Benchmark for C5H12ClNO (P21/c)

Volume: measured: 8.83 Å³/atom (190 K, diffraction) | calculated: r2SCAN+rVV10 8.01 Å³/atom